Simulation summary

1. triclinic Hf₂Zn₂SO₅ (P1, #1): DFT (PBEsol) volume per atom 12.8 Å³ per atom
2. β-SrSi2 (I41/amd): r2SCAN meta-GGA volume per atom 22.8 Å³ per atom; vs experiment: volume 22.63 Å³/atom (diffraction)
3. B4N3P (Cm), -1.5% biaxial strain in the (001) plane: PET-MAD-S 1.6 (machine-learned potential) volume per atom 7.1 Å³ per atom
4. orthorhombic Zn₃MgNa₂K₂P₄ (Fmm2, #42), +1% uniaxial strain along [100]: DFT-LDA volume per atom 20.2 Å³ per atom
5. antifluorite Be₂Si: PET-OMAD-S (machine-learned potential) volume per atom 12.1 Å³ per atom
6. rhombohedral AuSiAs (R3m, #160), +1.5% uniaxial strain along [11-20]: DFT (PBEsol) volume per atom 22.4 Å³ per atom
7. tetragonal Zr₂Ge (I4/mcm, #140): mBEEF volume per atom 19.7 Å³ per atom
8. orthorhombic ordered MgS₀.₂Se₀.₈ (Immm, #71), at 2 GPa: r2SCAN meta-GGA volume per atom 19.3 Å³ per atom